Calculated properties

DFT (PBE) run on CuPt-ordered Ga2PAs [R3m] finished: unit-cell parameter a = 3.977 Å, length of lattice vector c = 19.49 Å, density ρ = 4.578 g/cm^3, mean distance to the closest neighbouring atom = 2.411 Å, minimum first-shell distance around As = 2.454 Å, distance from As to its farthest first-shell neighbor = 2.484 Å
GW (G0W0 from PBE) run on B1 beryllium oxide finished: calculated band-gap energy = 10.7 eV [lab value: BeO (P63mc): band gap = 10.6 eV]
PET-OMat-S+D3(BJ) (machine-learned potential) run on selenium (Se) [P3₁21, trigonal], +3% biaxial strain in the (0001) plane, other dimensions held finished: minimum optical phonon frequency ω_min at the Γ point (imaginary modes negative) = 104.3 cm⁻¹
SevenNet-0 (machine-learned potential) run on In2GaAlO6 [Cm], +2% biaxial strain in the (001) plane, other dimensions held finished: E_strain = 8.120 meV atom⁻¹, half-trace of the in-plane stress tensor (compression negative) = 5.055 GPa
DFT (PBE) run on ordered Cd₀.₅Mg₀.₅S₀.₅Se₀.₅ [P3m1, trigonal] finished: VRH shear modulus G = 16.59 GPa, aggregate Young's modulus Y (VRH) = 44.73 GPa, C11 = 72.83 GPa, C12 = 40.46 GPa, C13 = 33.64 GPa
HSE06@PBE run on MgSiP₂O₈ [Amm2, orthorhombic] finished: calculated lowest direct bandgap = 5.728 eV
GFN1-xTB (tight binding) run on Ga4NAs3 [R3m] finished: volume = 21 Å^3/atom
MACE-MPA-0 (machine-learned potential) run on HfCo₃C₂ [P6/mmm, hexagonal] (remark: without LO-TO splitting) finished: top zone-centre optical mode = 644 cm⁻¹
HSE06@PBE run on α-lithium iodate finished: calculated lowest direct bandgap = 4.956 eV
rVV10 run on bcc molybdenum finished: DOS within ~0.2 eV of E_F = 0.632 states/eV per atom, avg. Fermi velocity v_F = 7.647 10⁵ m/s
PBE+D4 run on Cu2GaAl2 [P3m1] finished: DOS within ~0.2 eV of E_F = 0.311 states/eV per atom
DFT (PBE) run on TaTiN₂ [Imm2, orthorhombic] (remark: without LO-TO splitting) finished: top zone-centre optical mode = 639 cm⁻¹
DFT (PBEsol) run on ordered In₀.₅Ga₀.₅N [P4̄m2, tetragonal] finished: incompressibility = 160 GPa
DFT (PBE) run on colquiriite LiCAF (remark: without LO-TO splitting) finished: top zone-centre optical mode = 675 cm⁻¹
r2SCAN+rVV10 run on strontium aluminum tantalate (Sr₂AlTaO₆) [P4/mmm, tetragonal], on the lattice of Sr2ScTaO6 (remark: doubtful) finished: average electron effective mass = 0.46 mₑ
PBE+D3(BJ) run on lutetium oxyiodide (LuOI) [P4/nmm, tetragonal], -1% biaxial strain in the (001) plane finished: unit-cell parameter a = 3.816 Å, length of lattice vector c = 9.143 Å, density ρ = 7.927 g/cm^3, mean distance to the closest neighbouring atom = 2.565 Å, minimum first-shell distance around I = 3.292 Å, distance from I to its farthest first-shell neighbor = 4.170 Å [lab value: unstrained LuOI (P4/nmm): a = 3.858, c = 9.189 Å (293 K, diffraction)]
r2SCAN meta-GGA run on K₂MnSe₂O₇ [P4̄2₁m, tetragonal] finished: largest atomic spin magnetic moment = 4.480 μB
r2SCAN meta-GGA run on NaTlO [P63mc], +0.5% biaxial strain in the (0001) plane finished: directional harmonic mean hole mass ⟨1/m_h*⟩⁻¹ = 1.706 mₑ, E_strain = 0.221 meV atom⁻¹, half-trace of the in-plane stress tensor (compression negative) = 0.484 GPa
PET-OMAD-S (machine-learned potential) run on B2 LaMg, +1% biaxial strain in the (110) plane finished: E_strain = 1.146 meV atom⁻¹, half-trace of the in-plane stress tensor (compression negative) = 0.630 GPa
HSE06 hybrid DFT run on ordered Hg₀.₅Cd₀.₅Se₀.₅Te₀.₅ [Pmm2, orthorhombic] finished: calculated band-gap energy = 0.5 eV
r2SCAN meta-GGA run on ordered Sn₀.₅Ge₀.₅O₂ [P4̄2₁m, tetragonal] finished: average electron effective mass = 0.22 mₑ
DFT (PBEsol) run on L10 CoPd finished: volume = 13 Å^3/atom
PBE+D3(BJ) run on ordered WSe₁.₂₅Te₀.₇₅ [Cm, monoclinic], +1.5% uniaxial strain along [001] finished: volume = 22 Å^3/atom
CHGNet 0.3.0 (machine-learned potential) run on CdCo₃O₄ [Pm, monoclinic] (remark: not the ground state) finished: minimum optical phonon frequency ω_min at the Γ point (imaginary modes negative) = 53.74 cm⁻¹